Calculated properties

Formula & Symmetry & System & Method & Remark & Result & measured \\
\hline
GaAlTe3 & Cc & temperature: 300 & Boltzmann equation in PBEsol & - & average lattice thermal conductivity at 300 K from the Boltzmann transport equation (PBEsol) 2.37 W/m-K; phonon thermal conductivity κ$_{ph}$ in the direction where it is lowest, from the Boltzmann equation with the PBEsol functional at 300 K 1.76 W/m-K; ratio of highest to lowest directional lattice thermal conductivity at 300 K from the Boltzmann transport equation with PBEsol 1.64; phonon ⟨Γ/ω⟩ at 300 K (PBEsol, BTE) 1.15 %; interband tunnelling share of κ$_{lat}$ at 300 K (Boltzmann equation, PBEsol functional) 2.31 % & - \\
monoclinic Y$_{6}$CN$_{2}$ & C2/m, No. 12 & - & r2SCAN & - & calculated bandgap energy 0.0 eV & - \\
tetragonal ThCo$_{2}$Sn$_{2}$ & P4/nmm, No. 129 & - & r2SCAN & - & formation energy from the elements -0.3 eV per atom & - \\
LN-type zinc tin trioxide(11$\bar{2}$3) slab & - & - & PBEsol & may be polar & surface energy σ 1.6 J/m2 & - \\
monoclinic Cu$_{2}$ZnSiSe$_{2}$S$_{2}$ & C2, No. 5 & - & HSE06 with spin-orbit coupling where it matters, over all directions & - & electron band mass 0.22 mₑ & - \\
orthorhombic Mg$_{3}$Ga$_{3}$Al(015) slab & Imm2, No. 44 & - & r2SCAN & - & surface energy σ 0.8 J/m2 & - \\
monoclinic HfGe$_{2}$O$_{6}$ & C2/c, No. 15 & - & a photodiode's simulation (drift-diffusion, with HSE06's gap and AMSET on r2SCAN's bands) & - & photodiode f$_{3dB}$ 3.33 GHz; efficiency-bandwidth product 3.33 GHz; saturation current density J$_{sat}$ 344.5 A/cm²; quantum efficiency at a wavelength of 193 nm 100 % & - \\
Li2MnV(PO4)2 & P21/m & - & r2SCAN & - & mass density 3.48 g cm⁻³; energy above the convex hull of competing phases 21 meV per atom; E$_{coh}$ 5.35 eV per atom & - \\
orthorhombic Hf$_{2}$ZrN$_{4}$ & Cmcm, No. 63 & - & r2SCAN & - & compression modulus 246 GPa & - \\
La5AsS4 & I4/mmm & (001) surface & r2SCAN & - & surface energy σ 0.6 J/m2 & - \\
orthorhombic Ti$_{2}$BC & Cmcm, No. 63 & - & isotropic Eliashberg theory in r2SCAN & - & r2SCAN superconducting transition temperature from isotropic Eliashberg theory including any spin-orbit correction 0.2 K & - \\
orthorhombic CuInSeS & I2$_{1}$2$_{1}$2$_{1}$, No. 24 & - & r2SCAN & - & r2SCAN-calculated ε$_{inf}$ 10.75 & - \\
hexagonal AlTi$_{4}$ON$_{2}$ & P6$_{3}$/mmc, No. 194 & - & r2SCAN & - & total magnetic moment per atom 0.0 μB per atom & - \\
ScMg2Al & Pmmm & - & r2SCAN, Reuss's bound at 300 K & - & Reuss bulk modulus K$_{R}$ at 300 K (r2SCAN) 55.4 GPa & - \\
rhombohedral Sc$_{8}$ZrN$_{6}$ & R$\bar{3}$, No. 148 & gap: HSE06 & r2SCAN, with independent particles & - & thickness for OD 3 at 193 nm 70 nm; real part of the film's complex refractive index at 193 nm 2.09; film extinction coefficient at 193 nm 1.51 & - \\
rhombohedral RbInO$_{2}$ & R$\bar{3}$m, No. 166 & - & DD-RSH-CAM with spin-orbit coupling & - & calculated bandgap energy 5.0 eV & - \\
orthorhombic MgZnS$_{2}$ & Pna2$_{1}$, No. 33 & - & HSEsol & - & average volume per atom 21 Å³/atom & - \\
orthorhombic Ba$_{2}$CdTe$_{3}$(102) slab & Pnma, No. 62 & - & r2SCAN+rVV10 & - & surface energy σ 0.6 J/m2 & - \\
orthorhombic CaRh$_{2}$O$_{4}$ & Pnma, No. 62 & - & r2SCAN & - & r2SCAN-BTE κ$_{l}$ ∥ a at 300 K 7.53 W/m-K; κ$_{lat}$,b (300 K, BTE, r2SCAN) 25.89 W/m-K; κ$_{ph}$ ∥ c (300 K, BTE, r2SCAN) 10.64 W/m-K; cutoff MFP giving half of the total lattice thermal conductivity at 300 K by the BTE with the r2SCAN meta-GGA 46.6 nm; isotopically pure average lattice thermal conductivity at 300 K (r2SCAN, BTE) 14.79 W/m-K; 4-phonon to total scattering rate ratio for heat-carrying modes (phonon BTE, r2SCAN, 300 K) 19.2 % & - \\
tetragonal Co$_{2}$Ni$_{3}$ & I4/mmm, No. 139 & - & PBEsol & - & shear modulus G 123 GPa; Young's modulus of elasticity 313 GPa & Co0.4Ni0.6 (alloy, Fm-3m): Young's modulus = 199.07 GPa (film, electrodeposited) \\
monoclinic Mg$_{2}$GaSbN$_{4}$ & Pc, No. 7 & - & r2SCAN & - & mass density 4.77 g cm⁻³; energy above the convex hull of competing phases -15 meV per atom; E$_{coh}$ 4.07 eV per atom & - \\
rhombohedral Mg$_{2}$InSbO$_{6}$ & R3, No. 146 & temperature: 300, grain: 20 & r2SCAN & - & lattice contribution to the thermal conductivity at 300 K, maximized over direction (Boltzmann equation, r2SCAN functional) 10.53 W/m-K; isotopically pure average lattice thermal conductivity at 300 K (r2SCAN, BTE) 10.36 W/m-K; 4-phonon to total scattering rate ratio for heat-carrying modes (phonon BTE, r2SCAN, 300 K) 4.0 %; cutoff MFP giving half of the total lattice thermal conductivity at 300 K by the BTE with the r2SCAN meta-GGA 86.6 nm; r2SCAN-BTE κ$_{l}$ ∥ a at 300 K 10.20 W/m-K; κ$_{lat}$,b (300 K, BTE, r2SCAN) 10.20 W/m-K & - \\
YInO3 & P63cm & - & MPB, on r2SCAN with the gap of HSE06 & - & minimum pitch between two waveguides at 450 nm 825 nm & - \\
La3Cr2N6 & I4/mmm & - & r2SCAN & - & minimum plasma frequency over all directions 0.26 eV; maximum directional plasma frequency ω$_{p}$,max 3.27 eV; ħω_p,a 3.27 eV; b-axis plasma frequency 3.27 eV; plasma energy along the c direction 0.26 eV; r.m.s. velocity on the Fermi surface 3.22 10⁵ m/s & - \\
orthorhombic Ba$_{2}$MnS$_{3}$ & Pnma, No. 62 & - & r2SCAN & - & maximum local magnetic moment 4.11 μ_B; magnetization 0.00 T; energy of the lowest non-ferromagnetic order relative to the ferromagnetic state -46 meV per magnetic atom & ordered moment = 3.38 μB (orthorhombic Pnma, single crystal, for Mn, 4 K, single-crystal neutron diffraction) \\
hexagonal NaSrP & P$\bar{6}$2m, No. 189 & temperature: 300, bands: hse06, carriers: electrons, doping: 19 & strained cells' stresses (r2SCAN) & - & longitudinal elastic stiffness given to AMSET 83 GPa & - \\
orthorhombic calcium titanium oxide & Pnma, No. 62 & - & r2SCAN, of the electrons alone, at long wavelengths & - & double refraction 0.013; refractive index 2.373 & size of the birefringence = 0.002 (perovskite, orthorhombic, single crystal, at 589 nm), refractive index = 2.34 (perovskite, natural mineral) \\
Y3VO6 & R-3 & - & r2SCAN+U+rVV10 & - & four-phonon contribution to the total scattering rate of heat-carrying phonons at 300 K (BTE, r2SCAN+U) 2.0 %; Λ$_{50}$ (r2SCAN+U phonon BTE, 300 K) 28.9 nm & - \\
tetragonal zinc orthosilicate (Zn$_{2}$SiO$_{4}$) & I$\bar{4}$2d, No. 122 & - & r2SCANh, of the electrons alone, at long wavelengths & - & double refraction 0.019; refractive index 1.759 & Zn2SiO4 (rhombohedral, R-3): size of the birefringence = 0.02; Zn2SiO4 (willemite, R-3): refractive index = 1.691 (at 589 nm) \\
beta-Mn-type Mo$_{3}$Al$_{2}$C & - & - & r2SCAN & - & formation energy from the elements -0.2 eV per atom & - \\
hexagonal BaSn$_{3}$ & P6$_{3}$/mmc, No. 194 & - & r2SCAN, intrinsic part, bands filled at 300 K & - & r²SCAN intrinsic SHC for a spin current polarized along its flow direction 200 ħ/e S/cm; spin Hall conductivity (r2SCAN) 12 ħ/e S/cm & - \\
tetragonal Ti$_{4}$NbC$_{4}$ & I4/m, No. 87 & - & r2SCAN & - & compression modulus 222 GPa & - \\